Calculated properties

Ti4CN3 (space group R-3m); PBE; atomic volume: 10 Å3/atom
Hf2NO (space group R-3m); SevenNet-0 (machine-learned potential); atomic volume: 12 Å3/atom
EuCd (space group R-3m); PBEsol; atomic volume: 30 Å3/atom
wurtzite GaAs; GFN1-xTB (tight binding); atomic volume: 24 Å3/atom; vs lab value: GaAs (F-43m): volume = 22.59 Å³/atom (diffraction)
InGaZnO4 (space group R3m), uniaxial [0001] strain of -3%; CHGNet 0.3.0 (machine-learned potential); atomic volume: 12 Å3/atom
TiMoSe2S2 (space group P-6m2), biaxially strained by -3% in the (0001) plane; PBE+D3(BJ); atomic volume: 18 Å3/atom
InAs; PBEsol; atomic volume: 28 Å3/atom; vs lab value: volume = 27.79 Å³/atom (diffraction)
Sn3Ge5 (space group P-43m); LDA; atomic volume: 26 Å3/atom
SrMnCu9P4 (space group C2/m); PBE; atomic volume: 14 Å3/atom
TaSiGe2 (space group R3m); PBE; atomic volume: 23 Å3/atom
Mn2OS (space group P-6m2), pressurized to 10 GPa; PBEsol; atomic volume: 10 Å3/atom
Zn3SeTe2 (space group P3m1); PBEsol; atomic volume: 26 Å3/atom
TlGaSeTe (space group R3m); LDA; atomic volume: 29 Å3/atom
ZrSnS3Se (space group P3m1), biaxially strained by -0.75% in the (0001) plane; r2SCAN+D3(BJ); atomic volume: 23 Å3/atom
InGaP2 (space group P3m1), uniaxial [0001] strain of +0.8%; LDA; atomic volume: 22 Å3/atom
MgZnO2 (space group P3m1); PBE; atomic volume: 12 Å3/atom
MnFe3Ge8 (space group C222), -2% uniaxial strain along [010]; LDA; atomic volume: 13 Å3/atom
Ge2C3 (space group R3m), pressurized to 2 GPa; LDA; atomic volume: 10 Å3/atom
In4NP2As (space group Amm2), pressurized to 8 GPa; PET-OMAD-S (machine-learned potential); atomic volume: 21 Å3/atom
TiSiC2 (space group P-4m2); PBEsol; atomic volume: 12 Å3/atom
Ag2CuIn (space group I-4m2); PBEsol; atomic volume: 16 Å3/atom
Fe2CoNi (space group Fm-3m); EAM (force field); atomic volume: 11 Å3/atom
Ni; PW91; atomic volume: 11 Å3/atom; vs lab value: volume = 10.94 Å³/atom (293 K, diffraction)
Ba2SrSn3O9 (space group P-3m1); SevenNet-l3i5 (machine-learned potential); atomic volume: 14 Å3/atom